Computed values

1. monoclinic Cu16NiFe7Sn8Se32 (Cm, #8): HSE06 theoretical band gap 1.0 eV
2. hexagonal Nb3Te4 (P6_3/m, #176): HSE06 theoretical band gap 0.0 eV; vs experiment: band gap = 0 eV (Nb3Te4 type, a metal, no gap)
3. PdB12S11O54 (P1): HSE06 theoretical band gap 2.5 eV
4. monoclinic Ca2P2Se6 (P2_1/c, #14): HSE06 theoretical band gap 3.1 eV
5. monoclinic Ca3PdCu (P2_1/m, #11): r²SCAN theoretical band gap 0.0 eV
6. monoclinic Cs3SnTe3 (C2/c, #15): HSE06 theoretical band gap 1.9 eV
7. trigonal BaCu2SnS4 (P3_121, #152): r2SCAN+rVV10 theoretical band gap 0.8 eV; vs experiment: band gap = 1.88 eV (UV-vis diffuse reflectance)
8. orthorhombic BiInO4 (Cmmm, #65): HSEsol theoretical band gap 1.1 eV
9. CrCd4Zn3Sn8Sb16 (I-4): HSE06 theoretical band gap 0.0 eV
10. monoclinic W17O47 (P2/m, #10): HSE06 theoretical band gap 0.0 eV
11. tetragonal Rb2In7Bi (P-4m2, #115): HSE06 with spin-orbit coupling theoretical band gap 0.0 eV
12. hexagonal TbPtSn (P-62m, #189): r²SCAN (remark: 4f levels left out) theoretical band gap 0.0 eV